Calculated properties

| formula | symmetry | system | theory | remark | result | experimental value |
|---|---|---|---|---|---|---|
| LaAsS (010) | Pnma | film thickness 5.9 Å | r²SCAN | - | surface energy 1.31 J/m2 | - |
| tetragonal PbTiO$_{3}$ | P4mm | substitutional rhenium on the lead site (Re$_{Pb}$), substituted fraction x = 1/8 | r²SCAN+rVV10 | - | net spin moment of the cell 3 μB; largest spin moment on one atom 1.482 μB | - |
| YPdGe$_{2}$ (yttrium palladium germanide) | Cmcm | (001) surface, film thickness 4.3 Å | mBEEF | - | density of states within about 0.2 eV of the Fermi level 0.741 states/eV per atom | - |
| Zr-Pb-Sn compound Zr$_{5}$Pb$_{3}$Sn | P6$_{3}$/mcm | - | OFR2 | - | density of states within about 0.4 eV of the Fermi level 0.616 states/eV per atom | - |
| Al$_{2}$PSb (11$\bar{2}$0) | R3m | film thickness 8.2 Å | HSE06 | - | electron affinity 4.07 eV | - |
| Ba-Pd-Ga compound Ba$_{2}$PdGa$_{2}$ | C2/m | (001) surface, film thickness 10.6 Å | HSE06 | - | density of states within about 0.2 eV of the Fermi level 0.627 states/eV per atom | - |
| Pb$_{2}$Cd$_{2}$S$_{3}$Te (010) | Cm | film thickness 6.1 Å | GAM | - | ionization energy 5.01 eV | - |
| SrHfO$_{3}$ (strontium hafnium oxide) | R$\bar{3}$c | substitutional vanadium on the hafnium site, substituted fraction x = 1/6 | PBEsol+DMFT | - | largest lasting moment of a d shell in the paramagnet 0.994 μB; largest instantaneous moment of a d shell 1.529 μB | - |
| La-Ni-Al compound LaNi$_{2}$Al$_{5}$ | Immm | substitutional manganese on the nickel site (Mn$_{Ni}$), substituted fraction x = 1/8 | HSE06 | - | density of states within about 0.4 eV of the Fermi level 0.285 states/eV per atom; spin polarisation near the Fermi level -4.81 %; net spin moment of the cell 3.248 μB; largest spin moment on one atom 3.709 μB | - |
| PtPdNi$_{2}$Si$_{3}$Ge | Pm | - | r²SCAN | - | density of states within about 0.4 eV of the Fermi level 0.294 states/eV per atom; energy of mixing from PtPdNi2Ge4 and PtPdNi2Si4 in the Pm structure 1.984 meV/atom | - |
| Au-Ag-Zn compound Au$_{6}$Ag$_{2}$Zn$_{3}$ | C2/m | - | r²SCAN-L | - | density of states within about 0.4 eV of the Fermi level 0.253 states/eV per atom | - |
| Sn$_{5}$S$_{8}$Se$_{2}$ | C2/m | 2D sheet, 2 ML | rVV10 | - | cleavage energy 0.37 J/m2 | - |
| Nb$_{6}$CuAsP | P$\bar{6}$ | - | r²SCAN | - | density of states within about 0.4 eV of the Fermi level 0.739 states/eV per atom; highest zone-centre vibration of the computed cell 376.1 cm⁻¹ | - |
| beta-PbO | Pbcm | Ir substituting for Pb, 1 in 16 | r²SCAN+rVV10 | - | computed widest gap near the Fermi level 0.770 eV; computed gap between filled and empty levels 0.770 eV | undoped PbO (orthorhombic beta, Pbcm): band gap = 2.5 eV |
| Sc2CuGe2 | C2/m | (010) surface, 4.0 Å film | rev-vdW-DF2 | - | work function 3.86 eV | - |
| HfW$_{2}$TiSi$_{4}$ (hafnium tungsten titanium silicide) | Pm | substitutional antimony on the silicon site (Sb$_{Si}$) (site 1 of 4), substituted fraction x = 1/16 | AM05 | doubtful: it includes the strain energy of another functional's geometry | substitution energy 2.44 eV | - |